tetragonal WIrAl3 (I4mm); r2SCAN; mean atomic volume 14.3 Å³ per atom
trigonal Al2SeS (P-3m1); PET-OMAD-S+D3(BJ) (machine-learned potential); mean atomic volume 21.9 Å³ per atom
wurtzite cadmium sulfide (P6_3mc); r2SCAN; mean atomic volume 25.4 Å³ per atom [observed: volume 25.12 Å³/atom (diffraction)]
tetragonal La3Si2 (P4/mbm); SevenNet-0 (machine-learned potential); mean atomic volume 28.0 Å³ per atom
orthorhombic ZrHf7Si8 (Pmmm), at 16 GPa; PBEsol; mean atomic volume 15.3 Å³ per atom
sphalerite (zinc sulfide); PET-MAD-S 1.6 (machine-learned potential); mean atomic volume 19.6 Å³ per atom [observed: volume 19.84 Å³/atom (diffraction)]
fcc copper; PW91; mean atomic volume 12.0 Å³ per atom [observed: volume 11.81 Å³/atom (diffraction)]
CuGaO2 (P3m1); PBE+D3(BJ); mean atomic volume 11.8 Å³ per atom [observed: CuGaO2 (R-3m): volume 11.32 Å³/atom (diffraction)]
Heusler Ni2MnGe (Fm-3m), at 3 GPa; rev-vdW-DF2; mean atomic volume 11.7 Å³ per atom
triclinic Zr3Ge3Si6N16 (P1); PET-OMat-S+D3(BJ) (machine-learned potential); mean atomic volume 12.4 Å³ per atom
tetragonal KLiSnN2 (P-4m2), -0.5% biaxial strain in the (100) plane; PET-OMat-S (machine-learned potential); mean atomic volume 17.5 Å³ per atom
BaIn2 (P4/nmm), -3% uniaxial strain along [110]; r2SCAN; mean atomic volume 33.9 Å³ per atom
LiV2O5 (Pmmn); SevenNet-l3i5 (machine-learned potential); mean atomic volume 12.3 Å³ per atom [observed: LiV2O5 (Cmcm): volume 12.53 Å³/atom (diffraction)]
monoclinic CdAl4O7 (C2/c); rSCAN; mean atomic volume 12.1 Å³ per atom
tetragonal Zr2GeSiO8 (I-4); PET-OMat-S+D3(BJ) (machine-learned potential); mean atomic volume 10.2 Å³ per atom
Li2SbOF5 (P31); MACE-MPA-0 (machine-learned potential); mean atomic volume 11.9 Å³ per atom
Ti3NiSi4 (Pmc21), +1% biaxial strain in the (001) plane; LDA; mean atomic volume 13.7 Å³ per atom
hexagonal LaAgO2 (P6_3/mmc); BLYP; mean atomic volume 20.5 Å³ per atom
tetragonal In2AlAs3 (I-4m2), -1.2% biaxial strain in the (110) plane; PBE; mean atomic volume 27.1 Å³ per atom
NaNCO (R3m); PBE; mean atomic volume 14.9 Å³ per atom [observed: volume 13.93 Å³/atom (diffraction)]
triclinic Rb4SnO4 (P-1); WC; mean atomic volume 22.1 Å³ per atom [observed: volume 22.45 Å³/atom (293 K, diffraction)]
cubic Te (tellurium) (Pm-3m), -1.2% biaxial strain in the (001) plane; PBE; mean atomic volume 32.2 Å³ per atom [observed: unstrained Te (P3221): volume 33.77 Å³/atom (diffraction)]
trigonal In3Ga2Al3N8 (P3m1), -2.4% uniaxial strain along [11-20]; SevenNet-0 (machine-learned potential); mean atomic volume 12.7 Å³ per atom
trigonal InLuO3 (P3m1); PBE; mean atomic volume 12.8 Å³ per atom
tetragonal lanthanum dicarbide; r2SCAN; mean atomic volume 17.1 Å³ per atom [observed: volume 16.95 Å³/atom (diffraction)]
B1 vanadium carbide; PBE; mean atomic volume 9.0 Å³ per atom [observed: volume 9.14 Å³/atom (diffraction)]
trigonal HfTiVN3 (P3m1), +0.8% biaxial strain in the (10-10) plane; AM05; mean atomic volume 9.9 Å³ per atom
β-Sn3N4 (P63/m), -1% biaxial strain in the (11-20) plane; LDA; mean atomic volume 15.7 Å³ per atom
tetragonal Sr2RuPbO6 (P4/mmm); SevenNet-l3i5 (machine-learned potential); mean atomic volume 14.2 Å³ per atom
cubic Cs2NaYF6 (cesium sodium yttrium fluoride) (Fm-3m); SevenNet-0 (machine-learned potential); mean atomic volume 19.5 Å³ per atom
CuMo3 (R-3m); PBE; mean atomic volume 15.3 Å³ per atom
WC-type hafnium monosulfide (P-6m2); r2SCAN; mean atomic volume 17.0 Å³ per atom